Computed values

LDA predicts that monoclinic tantalum niobium oxide (TaNbO₅) (Pm, No. 6) has a volume of 13.3 Å³/atom.
LDA predicts that tetragonal H₂O (P4₂nm, No. 102) (ε_[001] = +2.4%, uniaxial) has a volume of 5.3 Å³/atom. Experimentally, unstrained H2O (R-3) has a volume of 8.45 Å³/atom (diffraction).
PBE gives trigonal ZnSiN₂ (P3m1, No. 156) (biaxially strained by +1% in the (11-20) plane) a volume of 10.9 Å³/atom.
non-SCC DFTB (tight binding) predicts that high quartz (SiO₂) (biaxially strained by -0.5% in the (0001) plane) has a volume of 13.0 Å³/atom. Experiment gives unstrained SiO2 (P6222) a volume of 13.23 Å³/atom (diffraction).